DFT results

Crystal & Symmetry & Case & experiment & Theory & Cell volume per atom [Å^3/atom] \\
\hline
Co$_{2}$MoSi$_{2}$V & Pmn2$_{1}$ & +0.75% biaxial strain parallel to (001) & - & PET-MAD-S 1.6 (machine-learned potential) & 12.2 \\
Ag & Cmcm & - & Ag (Fm-3m): volume = 16.87 Å³/atom (diffraction) & EAM (force field) & 18.2 \\
Ag$_{3}$Pt & Pm$\bar{3}$m & +2.25% biaxial strain parallel to (001) & - & EAM (force field) & 16.2 \\
KLaO$_{6}$Sn$_{2}$ & P4/mmm & - & - & SevenNet-0 (machine-learned potential) & 13.8 \\
layered hexagonal NSc & - & - & NSc (Fm-3m): volume = 11.46 Å³/atom (diffraction) & r2SCAN+rVV10 & 13.4 \\
GaInSeTe & Ima2 & +2% biaxial strain parallel to (001) & - & DFT-PBEsol & 27.3 \\
TiTaC2 & P4/mmm & - & - & DFT (LDA) & 10.3 \\
Co$_{3}$Si$_{5}$Tm$_{2}$ & Ibam & - & - & DFT-PBE & 14.6 \\
BiGa$_{2}$LaO$_{6}$ & P4/mmm & under 10 GPa & - & SevenNet-l3i5 (machine-learned potential) & 11.3 \\
SSeSi & P3m1 & - & - & DFT (LDA) & 19.0 \\
rhombohedral InSe & - & - & - & rev-vdW-DF2 & 30.4 \\
AgCu2AuSn2 & I4mm & at 4.5 GPa & - & PET-OMat-S (machine-learned potential) & 17.8 \\
O$_{5}$Ta$_{2}$ & Pmmn & +1.5% biaxial strain parallel to (010) & unstrained O5Ta2 (Pmmm): volume = 12.73 Å³/atom (diffraction) & CHGNet 0.3.0 (machine-learned potential) & 14.4 \\
NbSe$_{5}$Ta & P1 & - & - & MACE-MPA-0+D3(BJ) (machine-learned potential) & 25.2 \\
O$_{2}$Ti & P4$_{2}$/nmc & under 8 GPa & O2Ti (P42/mnm) at ambient pressure: volume = 10.39 Å³/atom (300 K, diffraction) & DFT-PBEsol & 9.3 \\
LuNbO$_{4}$ & Pmc2$_{1}$ & - & - & DFT-PBE & 12.2 \\